Simulation summary

Crystal  Symmetry  Functional  Result  measured
SrCu3Mn4O12  Im-3  PBEsol+DMFT at 600 K, paramagnetic  largest DMFT instantaneous local moment m_inst along the spin quantisation axis 3.14 μ_B; largest long-lived local moment along one axis in paramagnetic DMFT 2.95 μ_B; paramagnetic DFT+DMFT gap 1.48 eV  -
Fe2Ge3O8  C2/m  PBEsol+DMFT at 600 K, paramagnetic  largest DMFT instantaneous local moment m_inst along the spin quantisation axis 3.89 μ_B; largest long-lived local moment along one axis in paramagnetic DMFT 3.88 μ_B; paramagnetic DFT+DMFT gap 2.45 eV  -
Sr2NiIrO6  I4/m  PBEsol+DMFT at 600 K, paramagnetic  largest DMFT instantaneous local moment m_inst along the spin quantisation axis 1.83 μ_B; largest long-lived local moment along one axis in paramagnetic DMFT 1.75 μ_B; PM-state E_gap (DMFT) 0.0 eV  -
Li4Al3Cr3Sb2O16  Cm  PBEsol+DMFT at 600 K, paramagnetic  largest DMFT instantaneous local moment m_inst along the spin quantisation axis 3.08 μ_B; largest long-lived local moment along one axis in paramagnetic DMFT 2.94 μ_B; paramagnetic DFT+DMFT gap 2.93 eV  -
CoMn2O4  I41/amd  PBEsol+DMFT at 600 K, paramagnetic  largest DMFT instantaneous local moment m_inst along the spin quantisation axis 3.98 μ_B; largest long-lived local moment along one axis in paramagnetic DMFT 3.90 μ_B; paramagnetic DFT+DMFT gap 1.93 eV  -
Zr3Ni4Sb4  I-42m  r2SCAN+DMFT at 600 K with a fixed double counting, paramagnetic  largest DMFT instantaneous local moment m_inst along the spin quantisation axis 0.97 μ_B; largest long-lived local moment along one axis in paramagnetic DMFT 0.03 μ_B  -
inverse spinel NiFe2O4  Imma  PBEsol+DMFT at 600 K, paramagnetic  largest DMFT instantaneous local moment m_inst along the spin quantisation axis 4.76 μ_B; largest long-lived local moment along one axis in paramagnetic DMFT 4.73 μ_B; paramagnetic DFT+DMFT gap 4.39 eV  -
Fe3O2(O2)3  R-3m  PBEsol+DMFT at 600 K, paramagnetic  largest DMFT instantaneous local moment m_inst along the spin quantisation axis 4.54 μ_B; largest long-lived local moment along one axis in paramagnetic DMFT 4.48 μ_B; paramagnetic DFT+DMFT gap 0.0 eV  -
ZrV3O9  Cc  PBEsol+DMFT at 600 K, paramagnetic  largest DMFT instantaneous local moment m_inst along the spin quantisation axis 1.58 μ_B; largest long-lived local moment along one axis in paramagnetic DMFT 0.84 μ_B; paramagnetic DFT+DMFT gap 0.41 eV  -
MgMo2O4  Fd-3m  PBEsol+DMFT at 600 K, paramagnetic  largest DMFT instantaneous local moment m_inst along the spin quantisation axis 2.07 μ_B; largest long-lived local moment along one axis in paramagnetic DMFT 1.22 μ_B; paramagnetic DFT+DMFT gap 0.0 eV  -
β-Mn2V2O7  C2/m  r2SCAN+DMFT at 600 K, paramagnetic  largest DMFT instantaneous local moment m_inst along the spin quantisation axis 4.80 μ_B; largest long-lived local moment along one axis in paramagnetic DMFT 4.78 μ_B; paramagnetic DFT+DMFT gap 1.9 eV  band gap 1.75 eV (beta, monoclinic thortveitite-like, powder, UV-vis diffuse reflectance)
FeGa2O4  Imma  PBEsol+DMFT at 600 K, paramagnetic  largest DMFT instantaneous local moment m_inst along the spin quantisation axis 3.87 μ_B; largest long-lived local moment along one axis in paramagnetic DMFT 3.85 μ_B; paramagnetic DFT+DMFT gap 1.12 eV  -
FeO  C2/c  PBEsol+DMFT at 600 K, paramagnetic  largest DMFT instantaneous local moment m_inst along the spin quantisation axis 3.87 μ_B; largest long-lived local moment along one axis in paramagnetic DMFT 3.85 μ_B; paramagnetic DFT+DMFT gap 2.41 eV  -
PdCrSbO6  P42nm  PBEsol+DMFT at 600 K, paramagnetic  largest DMFT instantaneous local moment m_inst along the spin quantisation axis 3.07 μ_B; largest long-lived local moment along one axis in paramagnetic DMFT 2.91 μ_B; paramagnetic DFT+DMFT gap 1.56 eV  -
2H delafossite CuCrO2  -  r2SCAN+DMFT at 600 K, paramagnetic  largest DMFT instantaneous local moment m_inst along the spin quantisation axis 3.04 μ_B; largest long-lived local moment along one axis in paramagnetic DMFT 2.90 μ_B; paramagnetic DFT+DMFT gap 2.2 eV  CuCrO2 (R-3m): band gap 3.2 eV
Ni2TiO4  Fd-3m  PBEsol+DMFT at 600 K, paramagnetic  largest DMFT instantaneous local moment m_inst along the spin quantisation axis 1.90 μ_B; largest long-lived local moment along one axis in paramagnetic DMFT 1.86 μ_B; paramagnetic DFT+DMFT gap 3.86 eV  -
FeSbO2F2  C2/c  PBEsol+DMFT at 600 K, paramagnetic  largest DMFT instantaneous local moment m_inst along the spin quantisation axis 4.81 μ_B; largest long-lived local moment along one axis in paramagnetic DMFT 4.80 μ_B; paramagnetic DFT+DMFT gap 4.33 eV  -
Li2MnSi2O6  Fdd2  PBEsol+DMFT at 600 K, paramagnetic  largest DMFT instantaneous local moment m_inst along the spin quantisation axis 4.86 μ_B; largest long-lived local moment along one axis in paramagnetic DMFT 4.84 μ_B; PM-state E_gap (DMFT) 5.2 eV  -
trigonal Fe3B7O13I boracite  -  PBEsol+DMFT at 600 K, paramagnetic  largest DMFT instantaneous local moment m_inst along the spin quantisation axis 3.89 μ_B; largest long-lived local moment along one axis in paramagnetic DMFT 3.87 μ_B; paramagnetic DFT+DMFT gap 3.65 eV  -
schafarzikite-type CoAs2O4  -  PBEsol+DMFT at 600 K, paramagnetic  largest DMFT instantaneous local moment m_inst along the spin quantisation axis 2.90 μ_B; largest long-lived local moment along one axis in paramagnetic DMFT 2.87 μ_B; paramagnetic DFT+DMFT gap 2.8 eV  -
Ga2VO4  Imma  PBEsol+DMFT at 600 K, paramagnetic  largest DMFT instantaneous local moment m_inst along the spin quantisation axis 2.98 μ_B; largest long-lived local moment along one axis in paramagnetic DMFT 2.90 μ_B; paramagnetic DFT+DMFT gap 0.4 eV  -
GaV3O8  Cm  r2SCAN+DMFT at 600 K, paramagnetic  largest DMFT instantaneous local moment m_inst along the spin quantisation axis 1.58 μ_B; largest long-lived local moment along one axis in paramagnetic DMFT 0.90 μ_B  -
NbVO4  Pbcn  r2SCAN+DMFT at 600 K, paramagnetic  largest DMFT instantaneous local moment m_inst along the spin quantisation axis 2.12 μ_B; largest long-lived local moment along one axis in paramagnetic DMFT 1.88 μ_B  -
Cu2MoO4  Fddd  r2SCAN+DMFT at 600 K, paramagnetic  largest DMFT instantaneous local moment m_inst along the spin quantisation axis 1.58 μ_B; largest long-lived local moment along one axis in paramagnetic DMFT 0.00 μ_B  -